| Compound | Symmetry | System | measured | Theory | Remark | Result |
|---|---|---|---|---|---|---|
| NbTi2Si6 | C222 | - | - | MACE-MPA-0 (machine-learned potential) | - | shear modulus (Hill average) 128.0 GPa; Young's modulus (Hill average) 313.9 GPa; Poisson's ratio (Hill average) 0.226; longitudinal speed of sound in a polycrystal 8.850 km/s; transverse speed of sound in a polycrystal 5.264 km/s; elastic Debye temperature 715.5 K |
| anatase TiO2 | I41/amd | -1.5% uniaxial strain along [001] | - | DFT-r2SCAN | - | energy relative to the unstrained cell 1.302 meV/atom; uniaxial stress, positive in tension -1.838 GPa |
| InAlAsBi | P3m1, no. 156 | - | - | PET-MAD-S 1.6 (machine-learned potential) | - | bulk modulus 50 GPa |
| fluorite-type NiSi$_{2}$ | - | - | a = 5.39 Å (fluorite), density = 4.83 g/cm³ | DFT-PBE | - | lattice constant a 5.443 Å; density 4.730 g/cm³; mean distance to the nearest neighbour 2.357 Å; shortest distance from Si to its first shell of neighbours 2.357 Å; longest distance from Si to its first shell of neighbours 2.357 Å |
| V$_{3}$GeTe$_{5}$Se | Fmm2, no. 42 | - | - | PET-MAD-S 1.6 (machine-learned potential) | - | shear modulus (Hill average) 50.73 GPa; Young's modulus (Hill average) 126.8 GPa; Poisson's ratio (Hill average) 0.250; longitudinal speed of sound in a polycrystal 4.523 km/s; transverse speed of sound in a polycrystal 2.612 km/s; elastic Debye temperature 312.7 K |
| molybdenum tungsten sulfide (MoWS$_{4}$) | P$\bar{6}$m2, no. 187 | +1% biaxial strain in the (0001) plane | unstrained MoWS4 (alloy, P63/mmc): smallest direct gap = 1.92 eV (80 K, reflectance) | DFT (LDA) | - | theoretical smallest direct gap 1.438 eV |
| barium nickel sulfide (BaNiS$_{2}$) | P4/nmm, no. 129 | -1% uniaxial strain along [001] | unstrained BaNiS2 (P4/nmm): volume = 21.82 Å³/atom (diffraction) | WC | - | volume 21 Å³/atom |
| WSeTe | P$\bar{6}$m2, no. 187 | - | - | vdW-DF-cx | - | hole mass (harmonic mean over directions) 0.613 m_e |
| titanium tantalum niobium carbide (TiTaNbC$_{3}$) | Pm, no. 6 | +4.5% shear strain between [001] and [100] | - | DFT-r2SCAN | - | mean distance to the nearest neighbour 2.183 Å; shortest distance from Ti to its first shell of neighbours 2.171 Å; longest distance from Ti to its first shell of neighbours 2.275 Å |
| CoAg2Cu | Pmm2 | at 6 GPa | - | WC | - | density of states within about 0.2 eV of the Fermi level 0.905 states/eV per atom; spin polarisation near the Fermi level -65.66 %; largest spin moment on one atom 1.600 μB |
| NaTl2NiF6 | Fm-3m | - | - | PBE+U | - | volume 15 Å³/atom |
| AuIn4 | C2/m | - | - | DFT-PBE | - | density of states within about 0.2 eV of the Fermi level 0.393 states/eV per atom |
| hafnium cobalt boride (HfCo$_{3}$B$_{2}$) | P6/mmm, no. 191 | - | - | DFT (LDA) | doubtful | density of states within about 0.2 eV of the Fermi level 0.426 states/eV per atom |
| lanthanum vanadium molybdenum nitride (La$_{2}$VMoN$_{4}$) | P$\bar{6}$m2, no. 187 | - | - | DFT-PBEsol | - | density of states within about 0.2 eV of the Fermi level 0.362 states/eV per atom |
| Sn$_{2}$CO$_{2}$ | - | atomically thin sheet, +3% biaxial strain in its plane | - | DFT-r2SCAN | - | energy relative to the unstrained cell 14.31 meV/atom; mean in-plane stress, positive in tension 3.152 N/m |
| W$_{2}$S$_{3}$Se | - | atomically thin sheet, +4% biaxial strain in its plane | - | DFT-PBEsol | - | theoretical smallest direct gap 1.386 eV |